| Formula | Symmetry | System | Theory | Remark | Result | experimental value |
|---|---|---|---|---|---|---|
| RbLiH2Br2Cl2 | C2 | C2 order with 67% unlike pairs | PBEsol | - | atomic volume 24.8 A^3/atom | - |
| TiCuAu | P6/mmm | - | PET-OMAD-S (machine-learned potential) | - | ΔE_f -0.20 eV/atom | - |
| Cd₄PbS₃Se₂ | Imm2, #44 | - | OFR2 | doubtful: it includes the strain energy of another functional's geometry | ΔE_f -0.62 eV/atom | - |
| Bi₂Ge₃Te₆ | R3m, #160 | at a pressure of 2 GPa | HSE06 | - | average DOS within approximately ±0.4 eV of the Fermi level 0.197 states/eV per atom | - |
| C₇H₆As₂ | P2₁, #4 | at the lattice parameters of C₇H₆P₂ | HSE06+D3 | - | calculated minimum direct energy gap 2.658 eV | - |
| Ge₄Ni₂Pt₅ | P3m1, #156 | - | PBEsol | - | average DOS within approximately ±0.4 eV of the Fermi level 0.397 states/eV per atom | - |
| GeI₃ | R3̄, #148 | biaxially strained by +1.5% in the (101̄0) plane | GW (G0W0 from r2SCAN) | - | calculated minimum direct energy gap 4.090 eV | - |
| Cd₄Mg₄S₇Se | P3m1, #156 | - | HSE06 | - | atomic volume 24.5 A^3/atom | - |
| BiO₂ | C2/c, #15 | - | PBEsol | - | CBM effective mass 0.61 m0 | - |
| LiNbRhTl | F4̄3m, #216 | - | PBEsol | - | atomic volume 15.8 A^3/atom | - |
| Cs2La2Bi2S | I4/mmm | - | PET-MAD-S 1.6 (machine-learned potential) | - | atomic volume 44.3 A^3/atom | - |
| cubic antiperovskite Ca₃GeO | - | - | r2SCAN | - | VRH Poisson's ratio 0.166; polycrystalline P-wave velocity 6.452 km s⁻¹; speed of sound (shear waves, polycrystal) 4.084 km s⁻¹; θ_D^el 486.2 K | - |
| Al₃As₂BP₂ | Pm, #6 | - | SevenNet-0 (machine-learned potential) | - | θ_D^el 404.0 K | - |
| Pd₃Pt₂RuSi₃ | Amm2, #38 | - | HSE06 | - | θ_D^el 307.9 K | - |
| Cl₃PbRb | R3̄c, #167 | at the lattice parameters of RbPbBr₃ | PBEsol | - | directionally averaged hole effective mass (harmonic mean) 0.328 m0 | - |
| ZnSnP14 | Pnma | +1.5% uniaxial strain along [010] | TASK | - | calculated E_g 1.77 eV | unstrained ZnSnP14 (Pnma): band gap = 1.6 eV |